Calculated properties

[HSE06] Sc3PS2 (Immm): volume = 17.9 Å³ per atom
[PBEsol] CsNa2P (R3m): volume = 34.0 Å³ per atom
[HISS] Si2CSn (Fmm2), +1.5% isotropic strain within the (010) plane: volume = 18.6 Å³ per atom
[PBEsol] ordered AlP0.5Sb0.5 (Cm): volume = 24.4 Å³ per atom
[r2SCAN] V4GaSiN2 (P-6m2): volume = 11.3 Å³ per atom
[r2SCAN] Ba2CaBi2 (P-3m1): volume = 43.4 Å³ per atom
[r2SCAN] Z-phase TaCrN (P4/nmm), +1.5% biaxial strain in the (001) plane: volume = 11.3 Å³ per atom
[r2SCAN] Rh3MgIn2 (P-3m1): volume = 15.9 Å³ per atom
[OFR2] trigonal BaSi2 (P-3m1): volume = 24.9 Å³ per atom [expt.: volume = 25.20 Å³/atom (diffraction)]
[r2SCAN+SOC] Sr4Au2N (I4/mmm): volume = 29.3 Å³ per atom
[PBEsol] scheelite ScVO4: volume = 10.3 Å³ per atom [expt.: ScVO4 (I41/amd): volume = 11.72 Å³/atom (diffraction)]
[PBEsol] AlInO3 (P6_3/mmc): volume = 11.9 Å³ per atom
[B3LYP] β-PbO2 (P42/mnm), +1% biaxial strain in the (110) plane: volume = 14.7 Å³ per atom [expt.: unstrained PbO2 (P42/mnm): volume = 13.88 Å³/atom (diffraction)]
[r2SCAN+D3(BJ)] InGeS3 (C2/m): volume = 22.6 Å³ per atom
[PBEsol] TiV2Sb (Ama2): volume = 15.3 Å³ per atom
[PET-MAD-S 1.6 (machine-learned potential)] La2HfZrO7 (Cm), under 10 GPa: volume = 12.8 Å³ per atom
[PBEsol] AlGa2P2Sb (Cm), -2% isotropic strain within the (100) plane: volume = 22.1 Å³ per atom
[AM05] YNi2In4 (I4/mmm): volume = 19.0 Å³ per atom
[LDA] MoVS2Se2 (P3m1): volume = 17.7 Å³ per atom
[PBEsol] SrMgSn (Pnma): volume = 28.7 Å³ per atom [expt.: volume = 29.35 Å³/atom (diffraction)]
[HSE06] rock-salt CaO (Fm-3m): volume = 13.9 Å³ per atom [expt.: volume = 13.94 Å³/atom (298 K, diffraction)]
[r2SCAN] InAl3N3Sb (Pm): volume = 16.1 Å³ per atom
[r2SCAN-L] CaMgGe (P4/nmm): volume = 23.2 Å³ per atom
[MACE-MPA-0 (machine-learned potential)] MoCuAl (Imma): volume = 13.6 Å³ per atom